DFT results

Crystal	Symmetry	Case	Functional	Remark	Result	measured
monoclinic BiNdO2Te	P2_1/m, monoclinic	-	MACE-MPA-0 (machine-learned potential)	-	bulk modulus 65 GPa	-
orthorhombic Hf3GeO	Cmcm, orthorhombic	uniaxial strain ε = +1.2% along [100]	DFT-r2SCAN	-	longest distance from Ge to its first shell of neighbours 2.806 Å; mean transverse strain -0.396 %	-
1T-PdS2	-	-	HSE06+D3(BJ)	-	calculated band gap 0.00 eV	PdS2 (Pbca): band gap = 0.7 eV
orthorhombic AlAgS2	Pna2_1, orthorhombic	uniaxial strain ε = +3% along [001]	DFT-PBEsol	-	volume 20.9 Å³/atom	unstrained AlAgS2 (P3m1): volume = 18.14 Å³/atom (diffraction)
monoclinic ZnN6	P2_1/c, monoclinic	-	rev-vdW-DF2	-	volume 13.8 Å³/atom	-
orthorhombic AlCuAgPt	Pmmm, orthorhombic	+1.6% equibiaxial strain in (001)	DFT-r2SCAN	-	volume 14.6 Å³/atom	-
orthorhombic WAs	Cmcm, orthorhombic	+3% equibiaxial strain in (001)	DFT-r2SCAN	-	longest distance from As to its first shell of neighbours 2.926 Å; strain normal to the (001) plane -3.582 %	-
tetragonal RhNiMnTa	I-4m2, tetragonal	uniaxial strain ∥ [001]: +1.5%, transverse dimensions constant	DFT-HSE06	doubtful: it relaxed to a cell whose proportions differ from the given one's by over 8%	net moment 0.00 μB/atom	-
cubic AlAuPdHf	F-43m, cubic	-	DFT (LDA)	-	calculated band gap 0.00 eV	-
orthorhombic CrTaTi	Imma, orthorhombic	-	DFT-r2SCAN	-	energy of formation 0.08 eV/atom	-
tetragonal Au6LaSi2	P4/mmm, tetragonal	-	DFT-HSE06	-	volume 18.6 Å³/atom	-
rhombohedral ZnSnEu3Te5	R3m, rhombohedral	-	DFT-PBEsol	-	largest spin moment on one atom 6.849 μB	-